Calculated properties

Calculations on FeCr3O4(OH)4 (Cm) with DFT (r2SCAN) yield a bulk modulus of 168 GPa.
Calculations on RbLi2PS4 (I-42m) with HSEsol yield a net magnetization of 0.00 μB per atom.
With hybrid DFT (HSE06), we obtain for HfThBa2O6 (I4/m, no. 87) a theoretical minimum direct energy gap of 5.98 eV.
Calculations on MnNaSbO4 (P4/nmm, no. 129) with r²SCAN+U yield a ΔEf of -1.76 eV atom⁻¹.
With r²SCANh, we obtain for Si2SeS3 (P2_1, no. 4) a theoretical minimum direct energy gap of 3.79 eV, a crystallographic density Dx of 2.77 g/cc and an energy above the convex hull of competing phases of 55 meV/atom.
With r²SCAN+rVV10, we obtain for ε-lutetium sesquisulfide a mean atomic volume of 23.4 Å3/atom.
Calculations on cobaltous fluoride (P-3m1, no. 164) with hybrid DFT (HSE06) yield a theoretical band-gap energy of 4.99 eV.
Measurements on LaScO3 (Pnma) find a volume of 13.31 Å³/atom (diffraction). With DFT (r2SCAN), we obtain for LaScO3 (R-3c) a mean atomic volume of 13.3 Å3/atom.
With DFT (r2SCAN), we obtain for Na4Cu3MnO12 (Cm, no. 8) a maximum on-site magnetic moment of 0.56 μ_B, a Js of 0.08 T, an absolute DOS spin polarization at EF of 55 % and an energy gain of the FM state over the most stable alternative spin configuration of 1 meV per magnetic atom.
Calculations on NbAgLu2O6 (R3, no. 146) with hybrid DFT (HSE06) yield a mean atomic volume of 13.2 Å3/atom.
With r²SCAN+U, we obtain for MnB2O4 (I-4) a maximum on-site magnetic moment of 4.18 μ_B, a Js of 0.00 T and an energy gain of the FM state over the most stable alternative spin configuration of -14.2 meV per magnetic atom.
Calculations on Rh4Co3Li (I4/mmm, no. 139) with DFT (r2SCAN) yield a maximum on-site magnetic moment of 2.39 μ_B, a Js of 1.25 T, an absolute DOS spin polarization at EF of 72 % and an energy gain of the FM state over the most stable alternative spin configuration of 258 meV per magnetic atom.
With r²SCAN+U+rVV10, we obtain for Mn12F23 (Imm2, no. 44) an energy of bipolar splitting of 1.23 eV.
With r²SCAN+D4, we obtain for HgAuSI (P21/m) a mean atomic volume of 29.9 Å3/atom.
Calculations on Ba2S3 (I4_1md, no. 109) with hybrid DFT (HSE06) yield a theoretical band-gap energy of 2.61 eV.
With DFT (r2SCAN), we obtain for GaTeI (Pnnm) a net magnetization of 0.00 μB per atom.
Calculations on Ta3NaO6 (Immm, no. 71) with DFT (r2SCAN) yield a ΔEf of -2.81 eV atom⁻¹.
Experiment gives LiF (Fm-3m) a formation enthalpy of -144.7 kcal/mol (298 K). Calculations on lithium fluoride with DFT (PBEsol) yield a ΔEf of -2.96 eV atom⁻¹.
With DFT (PBE), we obtain for Pb3BrF5 (P2_1/m, no. 11) a mean atomic volume of 20.1 Å3/atom.
Calculations on Ir2Cr5Si (Pmm2, no. 25) with DFT (PBE) yield a bulk modulus of 265 GPa.
Calculations on SrIrSi3 (I4mm) with DFT (r2SCAN) yield a theoretical band-gap energy of 0.00 eV.
Experiment gives AuMg (Pm-3m) a volume of 17.31 Å³/atom (diffraction). With DFT (r2SCAN), we obtain for B2 AuMg a mean atomic volume of 17.5 Å3/atom.
Calculations on Sr2PdH2O2 (I4/mmm) with DFT (r2SCAN) yield a theoretical band-gap energy of 0.00 eV.
Experimentally, Be2Zr (P6/mmm) has a density of 4.429 g/cm³ (X-ray density). With DFT (r2SCAN), we obtain for Be2Zr (Imma, no. 74) a crystallographic density Dx of 4.42 g/cc, an energy above the convex hull of competing phases of 48 meV/atom, an E_coh per atom of 4.59 eV atom⁻¹ and a density of states at the Fermi level of 0.63 per eV per atom.
When NiB (Cmcm) is measured, the formation enthalpy is -46 kJ/mol (quoted from thermochemical reference data). With r²SCAN+rVV10, we obtain for CrB-type nickel monoboride a ΔEf of -0.26 eV atom⁻¹.
With DFT (r2SCAN), we obtain for NbLiNa2O4 (P2_1, no. 4) a mean atomic volume of 14.2 Å3/atom.
With r²SCAN+rVV10, we obtain for PdRb2CsF5 (P4/mbm, no. 127) a bulk modulus of 32 GPa.
With DFT (r2SCAN), we obtain for CrMnRbTe2 (I-4m2, no. 119) a crystallographic density Dx of 4.93 g/cc, an energy above the convex hull of competing phases of 14 meV/atom and an E_coh per atom of 3.16 eV atom⁻¹.
Calculations on AlCs3O3 (C2/m, no. 12) with G0W0 with the Bethe-Salpeter equation (from r²SCAN) (remark: estimated for the indirect exciton, with the direct one at 4.58 eV) yield a theoretical optical gap E_opt from G_0W_0 plus the Bethe-Salpeter equation of 4.44 eV.
Calculations on MgPbSiO4 (Cc, no. 9) with DFT (PBE) yield a mean atomic volume of 15.1 Å3/atom.
Calculations on Si2H6S (P42nm) with r²SCAN+D4 yield a ΔEf of -0.12 eV atom⁻¹.
With hybrid DFT (HSE06), we obtain for Li2SrCaF6 (R32) a net magnetization of 0.00 μB per atom.